Computed values

Compound  Space group  Functional  Volume per atom [Å^3/atom]  experiment
Zn2Rb2O3  C2/m  vdW-DF3-opt2  16.4  -
InBa2O3I  P4/nmm  r2SCAN meta-GGA  22.5  -
Zn4Pt2Y  P42/mnm  r2SCAN meta-GGA  16.7  -
GaCu2BSe4  I-4  r2SCAN meta-GGA  19.3  -
Al4Co5Ge  R-3m  r2SCAN meta-GGA  11.5  -
MoZnO4  P2/c  r2SCAN+U  10.9  MoZnO4 (P-1): volume = 14.27 Å³/atom (diffraction)
BiNiO(AsO4)  P-1  r2SCAN meta-GGA  13.0  volume = 12.98 Å³/atom (diffraction)
TiSe3  P21/m  r2SCAN+rVV10  21.8  -
AlYN2  Pmc21  r2SCAN meta-GGA  13.8  -
ZnNa2Si2O6  Fdd2  HSE06 hybrid DFT  13.0  volume = 12.87 Å³/atom (diffraction)
PdNb3  Cmmm  r2SCAN meta-GGA  17.1  -
WTi3C4  Pm-3m  r2SCAN meta-GGA  10.1  -
TiK2TeS2  Cmcm  r2SCAN+rVV10  28.2  -
Ta2Bi2CaO9  Cmc21  HSE06 hybrid DFT  13.5  volume = 13.21 Å³/atom (diffraction)
Ba2NiO6H6  P21/c  r2SCAN+U  10.6  volume = 10.58 Å³/atom (298 K, diffraction)
HgTm2  Pnma  r2SCAN+rVV10  25.5  -
La5Pt2  C2/c  r2SCAN meta-GGA  31.6  -
Sc5As4Te  Immm  r2SCAN+rVV10  21.2  -
Zn4Fe5  I4/mmm  r2SCAN meta-GGA  12.5  -
PtBa4O6  R-3c  r2SCAN0  17.2  volume = 17.26 Å³/atom (diffraction)
ZnMg2O3  P-3m1  r2SCAN+rVV10  9.4  -
CoCrGe  P63/mmc  r2SCAN meta-GGA  12.5  volume = 12.43 Å³/atom (300 K, diffraction)
TiSn(BO3)2  R-3  HSE06 hybrid DFT  11.2  -
MoScGe  Pnma  r2SCAN meta-GGA  17.5  -
OsB2  P63/mmc  rev-vdW-DF2  9.1  OsB2 (Pmmn): volume = 9.14 Å³/atom (diffraction)
NaAs  P21/c  r2SCAN meta-GGA  23.4  -
AlGeSe3  P-31m  r2SCAN+D4  23.6  -
antiperovskite InSc3N  Pm-3m  r2SCAN meta-GGA  17.7  volume = 17.60 Å³/atom (diffraction)
Zr2Te3  C2/m  r2SCAN meta-GGA  28.7  -
PbSc3C  Pm-3m  r2SCAN+rVV10  18.6  -
Pd7La3Ge4  C2/m  r2SCAN meta-GGA  19.2  -
BaSr4O5  R-3m  r2SCAN meta-GGA  17.9  -